crystal  space group  functional  ΔH_f [eV/atom]  measured
antimony telluroiodide  Pnma  rev-vdW-DF2  -0.23  SbTeI (C2/m): formation enthalpy = -55.9 kJ/mol (at 298 K, by electromotive force measurements)